## rock-salt TbAs, ε_[110] = +1%, uniaxial
r²SCAN results
magnetic moment: 3.0 μB/atom

## hexagonal TaVN2 (P-6m2), at 6 GPa
GGA-PBEsol results
DOS near EF (about ±0.2 eV): 0.093 states/eV per atom

## cubic In2S (Pn-3m)
PBE+D3 results
remark: doubtful: it includes the strain energy of another functional's geometry
heat of formation: 0.3 eV per atom

## fluorite CaF2, biaxially strained by +2% in the (001) plane
GGA-PBEsol results
remark: without LO-TO splitting
highest-frequency Γ mode without LO–TO splitting: 325 cm⁻¹
experiment: unstrained CaF2 (fluorite, Fm-3m): highest zone-centre phonon 320 cm⁻¹ (Raman spectroscopy)

## cubic ordered Ba0.5Sr0.5TiO3 (Fm-3m), biaxially strained by +1.5% in the (110) plane
WC results
calculated band-gap energy: 1.6 eV
experiment: Ba0.5Sr0.5TiO3 (alloy, Pm-3m): optical gap 3.2 eV (film, spin-coated at 8000 rpm on Si(100), annealed 850 C, reflectance Tauc plot)

## rhombohedral ordered Mg0.5Zn0.5HfO3 (R3)
MACE-MPA-0 (machine-learned potential) results
V/N: 12 A^3/atom

## CsCl-type PdAl, biaxially strained by +0.5% in the (110) plane
MEAM (force field) results
strain energy: 0.454 meV per atom
mean in-plane stress σ∥ (positive = tensile): 1.088 GPa

## trigonal ordered Sn0.75Si0.25Se2 (P-3m1)
MACE-MPA-0+D3(BJ) (machine-learned potential) results
bulk modulus: 30 GPa

## cubic VH (Fm-3m), at the lattice parameters of NiH
MACE-MPA-0 (machine-learned potential) results
bulk modulus: 367 GPa

## Fe4AsP (P4mm), +1.2% biaxial strain in the (001) plane
GGA-PBEsol results
V/N: 12 A^3/atom

## orthorhombic ordered Ge0.5Si0.5O2 (Cmmm), biaxially strained by +1.5% in the (001) plane
LDA results
calculated band-gap energy: 3.2 eV

## VCl2 (C2/m), +2.25% biaxial strain in the (001) plane, other dimensions held
optB88-vdW results
highest spin magnetic moment among all atomic sites: 2.564 Bohr magnetons

## monoclinic Nb2CrSe4 (C2/m), ε_[100] = +2%, uniaxial
GGA-PBEsol results
remark: doubtful
lattice parameter along the a axis: 13.59 Å
lattice parameter b: 3.325 Å
unit-cell edge length c: 6.212 Å
theoretical density: 7.258 g cm⁻³
mean distance to the closest neighbouring atom: 2.482 Å
minimum first-shell coordination distance d_min of Nb: 2.561 Å
experiment: Nb2CrSe4 (C2/m): a = 14.03, b = 3.481, c = 6.28 Å (diffraction, on the paper's own axes)

## cubic Sc3Zn (Pm-3m)
rev-vdW-DF2 results
V/N: 21 A^3/atom

## ZrTa4W3C8 (R3m)
PET-MAD-S 1.6 (machine-learned potential) results
lowest optical phonon frequency at Γ (imaginary shown as negative): 50.73 cm⁻¹

## orthorhombic Ni2CuSn (Amm2)
GGA-PBEsol results
DOS near EF (about ±0.2 eV): 0.612 states/eV per atom

## rhombohedral Sr3CrFeO6 (R-3c)
PBE+U results
highest spin magnetic moment among all atomic sites: 4.230 Bohr magnetons

## monoclinic Ti3SiO8 (P2/m), biaxially strained by -1.2% in the (001) plane
rigid-ion Morse (force field) results
strain energy: 4.040 meV per atom
mean in-plane stress σ∥ (positive = tensile): -5.492 GPa

## orthorhombic MnFeNi2 (Cmmm), (100) plane strained biaxially by +2.4%, remaining dimensions unchanged
MEAM (force field) results
strain energy: 15.30 meV per atom
mean in-plane stress σ∥ (positive = tensile): 8.285 GPa

## trigonal In2Al4NSb5 (P3m1), at 1.5 GPa
GGA-PBEsol results
ΔV/V0: -2.718 %

## Mg3MnZn2O6 (P3m1)
MACE-MPA-0 (machine-learned potential) results
remark: not the ground state
C44: 36.90 GPa

## La2SiGeO7 (Cm)
GGA-PBEsol results
remark: without LO-TO splitting
highest-frequency Γ mode without LO–TO splitting: 952 cm⁻¹

## PbSe, atomically thin sheet, in-plane εxx = εyy = +1%
HSE results
electron affinity: 3.0 eV

## InB2Sb2As (P3m1), at 6 GPa
PBEsol+SOC results
DOS near EF (about ±0.2 eV): 0.112 states/eV per atom